| Formula | Symmetry | System | experiment | Method | Remark | Result |
|---|---|---|---|---|---|---|
| cubic BaTiO3 | Pm-3m | (111) biaxial strain, ε = -3% | unstrained BaTiO3 (cubic perovskite, Pm-3m): a = 4.006 Å (ceramic, powder XRD Rietveld); unstrained BaTiO3 (cubic, Pm-3m): density = 6.02 g/cm³ | DFT-PBE | - | cell length a 3.976 Å; D_calc 6.172 g/cm³; nearest-neighbor distance averaged over all atoms 2.143 Å; minimum first-shell distance around Ba 2.766 Å; largest Ba–ligand distance in the first coordination shell 2.855 Å; (111) out-of-plane strain 1.640 % |
| AlTaN2O | C2/m | biaxially strained by +2.4% in the (001) plane, cell otherwise fixed | - | SevenNet-l3i5 (machine-learned potential) | - | E_strained − E_unstrained 18.08 meV/atom; mean biaxial stress (tension positive) 9.571 GPa |
| Gd3AlC | Pm-3m | - | - | SevenNet-0 (machine-learned potential) | - | average volume per atom 24.1 A^3/atom |
| Mg2STe | P3m1 | biaxially strained by +2% in the (0001) plane, cell otherwise fixed | - | DFT-PBEsol | - | calculated Eg (direct) 1.577 eV |
| NbSTe | P-6m2 | - | - | PBE+D3(BJ) | - | near-Fermi-level density of states (DOS, window half-width ≈ 0.2 eV) 1.161 states/eV per atom |
| ZnLu2S4 | - | sheet | - | DFT-PBE | doubtful: the smearing may have much effect on the result | electron affinity χ 6.12 eV |
| Sb2Se2Te | R-3m | - | - | HSE06@PBE | - | calculated E_gap 0.44 eV |
| wurtzite AlN | P63mc | +1.6% uniaxial strain along [0001], other dimensions held | - | revPBE | - | me* 0.28 m_e |
| In2Ga2P3Sb | Pm | - | - | PET-MAD-S 1.6 (machine-learned potential) | - | min. optical phonon freq. at Γ (imag. as negative) 39.08 cm^-1 |
| Y2ScAlN4 | P2/m | - | - | HSE03 | - | calculated Eg (direct) 1.047 eV |
| GaAl3O6 | R3 | - | GaAl3O6 (alloy, R-3c): band gap = 7.88 eV (film, XPS energy-loss onset) | HSE06@PBE | - | calculated E_gap 6.31 eV |
| ScZrGa2 | Pmmm | - | - | MACE-MPA-0 (machine-learned potential) | - | E_form -0.56 eV atom⁻¹ |
| hexagonal Ge2Sb2Te5 | - | (0001) biaxial strain, ε = -2.4% | unstrained Ge2Sb2Te5 (hexagonal, P-3m1): optical gap = 0.5 eV | rVV10 | - | calculated Eg (direct) 0.433 eV |
| WC-type NbN | P-6m2 | - | NbN (Fm-3m): plasma energy = 9.15 eV (film, Drude-Lorentz fit to a published dielectric function), plasma energy = 10.6 eV (film, ellipsometry), plasma energy = 8.89 eV (film, Drude-Lorentz fit to a published dielectric function) | DFT-PBEsol | - | near-Fermi-level density of states (DOS, window half-width ≈ 0.2 eV) 0.119 states/eV per atom; polarization-averaged intraband plasma energy 1.639 eV; ωp (basal plane) 1.738 eV; c-axis Drude plasma frequency 1.420 eV; bulk resistivity × MFP, directional mean 58.73 10⁻¹⁶ Ω m²; (ρλ)_ab 52.61 10⁻¹⁶ Ω m² |
| YSi2TaO8 | I-4m2 | - | - | DFT (LDA) | - | D_calc 5.826 g/cm³; nearest-neighbor distance averaged over all atoms 1.712 Å; cell length a 6.615 Å; c 5.914 Å; average of the 8 shortest interatomic distances from the Y site 2.262 Å |
| NiAg2Al5 | Pmm2 | - | - | DFT (r2SCAN) | - | near-Fermi-level density of states (DOS, window half-width ≈ 0.2 eV) 0.331 states/eV per atom |
| MnCoNi6 | P4/mmm | +1.5% shear strain between [100] and [001] | - | MACE-MPA-0 (machine-learned potential) | - | E_strained − E_unstrained 1.007 meV/atom; shear stress 1.918 GPa |
| ZnSiN2 | P-6m2 | - | - | PBE+D3(BJ) | - | near-Fermi-level density of states (DOS, window half-width ≈ 0.2 eV) 0.273 states/eV per atom |
| Sr2TiRuO6 | P4/mmm | at the lattice parameters of Ba2TiRuO6 | - | DFT-PBEsol | - | nearest-neighbor distance averaged over all atoms 2.131 Å; average of the 12 shortest interatomic distances from the Sr site 2.803 Å |
| monoclinic Ni4B3 | - | - | - | DFT-PBE | - | near-Fermi-level density of states (DOS, window half-width ≈ 0.4 eV) 0.449 states/eV per atom |
| cubic SrTiO3 | - | uniaxially strained by +1% along [001] | unstrained SrTiO3 (cubic perovskite, Pm-3m): band gap = 3.2 eV | GW (G₀W₀@PBE) | - | calculated E_gap 3.15 eV |
| Na2Li2TeSe | R3m | - | - | DFT-PBEsol | - | C33 40.83 GPa; C44 13.15 GPa |
| fluorite-type TbH2 | - | (111) biaxial strain, ε = -1.5% | - | LDA (VWN) | not the ground state; doubtful: the cells may differ in a second way, such as a distortion that only some of them made, so their differences needn't come from the stated change | near-Fermi-level density of states (DOS, window half-width ≈ 0.2 eV) 3.765 states/eV per atom |
| Mg2ZnCl6 | C2/m | - | - | PET-OMat-S+D3(BJ) (machine-learned potential) | - | E_form -1.88 eV atom⁻¹ |